BiSbS3 (C2/m, #12) by PBE+D3(BJ) -> shear modulus (Hill average) 24.07 GPa, Young's modulus (Hill average) 59.43 GPa
V2Ti2Si3Ge (Pm, #6) by PET-OMat-S (machine-learned potential) -> shear modulus (Hill average) 79.10 GPa, Young's modulus (Hill average) 201.6 GPa, Poisson's ratio (Hill average) 0.274, longitudinal speed of sound in a polycrystal 7.052 km/s, transverse speed of sound in a polycrystal 3.932 km/s, elastic Debye temperature 536.0 K
ZrNF (F-43m, #216) by GGA-PBEsol -> shear modulus (Hill average) 72.17 GPa, Young's modulus (Hill average) 194.7 GPa, elastic constant C12 103.3 GPa, elastic constant C44 37.72 GPa, Poisson's ratio (Hill average) 0.349
Zn4HgS3Se2 (R3m, #160) by PET-MAD-S 1.6+D3(BJ) (machine-learned potential) -> shear modulus (Hill average) 26.49 GPa, Young's modulus (Hill average) 70.27 GPa, elastic constant C11 101.9 GPa, elastic constant C12 51.18 GPa, elastic constant C13 42.79 GPa, elastic constant C33 130.1 GPa
Ca2KCsAs2 (Pmmm, #47) by PET-MAD-S 1.6 (machine-learned potential) -> shear modulus (Hill average) 13.24 GPa, Young's modulus (Hill average) 33.77 GPa
spinel Sn3N4 (Fd-3m, #227) by GGA-PBE -> shear modulus (Hill average) 93.63 GPa, Young's modulus (Hill average) 234.8 GPa, elastic constant C11 241.6 GPa, elastic constant C12 117.9 GPa, elastic constant C44 123.6 GPa [observed: shear modulus 64 GPa (γ, spinel, nanoindentation)]
AlCuCo (P3m1, #156) by EAM (force field) (remark: doubtful: it relaxed to a cell whose proportions differ from the given one's by over 8%) -> shear modulus (Hill average) 30.16 GPa, Young's modulus (Hill average) 80.68 GPa, elastic constant C11 133.6 GPa, elastic constant C12 60.75 GPa, elastic constant C13 49.47 GPa, elastic constant C33 159.0 GPa
Cd2SnTe3 (I4/mmm, #139) by PET-MAD-S 1.6 (machine-learned potential) -> shear modulus (Hill average) 23.86 GPa, Young's modulus (Hill average) 60.96 GPa, elastic constant C11 75.53 GPa, elastic constant C12 35.76 GPa, elastic constant C13 26.17 GPa, elastic constant C33 83.72 GPa
Bi2Ni (P31m, #157) by MACE-MPA-0 (machine-learned potential) -> shear modulus (Hill average) 13.95 GPa, Young's modulus (Hill average) 37.82 GPa, elastic constant C11 76.00 GPa, elastic constant C12 33.87 GPa, elastic constant C13 29.84 GPa, elastic constant C33 58.75 GPa
VHfN2 (P4/mmm, #123) by PET-OMat-S (machine-learned potential) (remark: not the ground state) -> shear modulus (Hill average) 133.1 GPa, Young's modulus (Hill average) 336.8 GPa, elastic constant C11 409.8 GPa, elastic constant C12 198.4 GPa, elastic constant C13 98.55 GPa, elastic constant C33 541.5 GPa
Zn3SeTe2 (P3m1, #156) by Stillinger-Weber (force field) -> shear modulus (Hill average) 26.58 GPa, Young's modulus (Hill average) 70.39 GPa, elastic constant C11 113.0 GPa, elastic constant C12 54.64 GPa, elastic constant C13 42.86 GPa, elastic constant C33 96.87 GPa
SnHfGe2O8 (I-4, #82) by MACE-MPA-0+D3(BJ) (machine-learned potential) -> shear modulus (Hill average) 78.11 GPa, Young's modulus (Hill average) 208.3 GPa, elastic constant C11 403.7 GPa, elastic constant C12 165.8 GPa, elastic constant C13 128.3 GPa, elastic constant C33 269.6 GPa
CrCo2 (I4/mmm) by MEAM (force field) -> shear modulus (Hill average) 58.84 GPa, Young's modulus (Hill average) 160.3 GPa, Poisson's ratio (Hill average) 0.362, longitudinal speed of sound in a polycrystal 5.699 km/s, transverse speed of sound in a polycrystal 2.649 km/s, elastic Debye temperature 396.8 K
cubic GaN by r2SCAN+rVV10 -> shear modulus (Hill average) 98.06 GPa, Young's modulus (Hill average) 251.9 GPa, elastic constant C11 275.5 GPa, elastic constant C12 154.3 GPa, elastic constant C44 135.4 GPa [observed: C11 285 GPa (4.7 K, picosecond acoustics); GaN (F-43m): Young's modulus 293 GPa (film, Berkovich nanoindentation), C12 149 GPa (film, 515 nm, 295 K, surface Brillouin scattering), C44 157.7 GPa (film, 515 nm, 295 K, surface Brillouin scattering); GaN (P63mc): shear modulus 123 GPa (isotropic average of measured elastic constants)]
Hg3S2Se (Imm2, #44) by GGA-PBEsol (remark: doubtful) -> shear modulus (Hill average) 14.96 GPa, Young's modulus (Hill average) 41.29 GPa, Poisson's ratio (Hill average) 0.380, longitudinal speed of sound in a polycrystal 3.146 km/s, transverse speed of sound in a polycrystal 1.386 km/s, elastic Debye temperature 156.3 K
V3Nb3S8 (Pm, #6) by MACE-MPA-0 (machine-learned potential) -> shear modulus (Hill average) 47.61 GPa, Young's modulus (Hill average) 116.8 GPa, Poisson's ratio (Hill average) 0.227, longitudinal speed of sound in a polycrystal 5.496 km/s, transverse speed of sound in a polycrystal 3.265 km/s, elastic Debye temperature 408.6 K